DFT results

[r2SCAN+rVV10] Ga1 Ge1 S3 (P-31m), (2-1-11) slab: surface formation energy = 0.39 J m-2
[r²SCAN] hcp Y (P63/mmc), no spin: cell volume per atom = 33.5 Å^3/atom; vs lab value: Y (P63/mmc): volume 33.18 Å³/atom (diffraction)